Calculated properties

Calculations on GaB₅N₄P₂ (Cm) (at 1 GPa) with PBE+D3(BJ) yield a volume of 11.8 Å³ per atom.
With PBEsol+D3(BJ), we obtain for RbAu3Se2 (P-3m1) a volume of 24.9 Å³ per atom. As measured, it has a volume of 28.17 Å³/atom (diffraction).
Calculations on OsFeSb₃As (Pm) (+3% uniaxial strain along [010]) with SevenNet-l3i5 (machine-learned potential) yield a volume of 19.9 Å³ per atom.
Calculations on ZrNiAl (P6̄2m) (+2% biaxial strain in the (11-20) plane) with PBE yield a volume of 16.4 Å³ per atom.
Calculations on Au₂PdIn₃Sn₆ (Cm) (-0.75% biaxial strain in the (100) plane) with PET-OMAD-S (machine-learned potential) yield a volume of 24.6 Å³ per atom.
Calculations on Rb₂PtI₆ (Fm3̄m) with PBE yield a volume of 42.8 Å³ per atom. Experiment gives it a volume of 39.20 Å³/atom (diffraction).
Calculations on VIrO₄ (I4₁md) with PBE+U yield a volume of 10.7 Å³ per atom.
With PBE, we obtain for WIrO6 (P4/mmm) (-0.5% biaxial strain in the (100) plane) a volume of 13.6 Å³ per atom.
With LDA, we obtain for BiInGa₂O₆ (P3̄m1) a volume of 12.3 Å³ per atom.
Calculations on Mo₂Cr₂CN₃ (P3m1) (+0.5% biaxial strain in the (10-10) plane) with PET-OMat-S (machine-learned potential) yield a volume of 9.3 Å³ per atom.
With PBEsol, we obtain for ordered ZnSe₀.₆Te₀.₄ (Imm2) (-1% uniaxial strain along [001]) a volume of 24.3 Å³ per atom.
Calculations on FeCo2Pd (P4mm) (+3.6% biaxial strain in the (110) plane) with PET-OMat-S (machine-learned potential) yield a volume of 12.6 Å³ per atom.
Calculations on ScCr2 (P63/mmc) with PBEsol yield a volume of 14.3 Å³ per atom.
With PBEsol, we obtain for CdZn₂OTe₂ (Cm) a volume of 22.8 Å³ per atom.
Calculations on NaNiO2 (P21/c) (+2% biaxial strain in the (001) plane) with PBEsol yield a volume of 10.0 Å³ per atom. In the lab, unstrained NaNiO2 (C2/m) shows a volume of 9.98 Å³/atom (diffraction).
Calculations on LiAlO2 (R-3m) with rigid-ion Morse (force field) yield a volume of 9.9 Å³ per atom. In experiments on LiAlO2 (P41212), the volume is 10.43 Å³/atom (345 K, diffraction).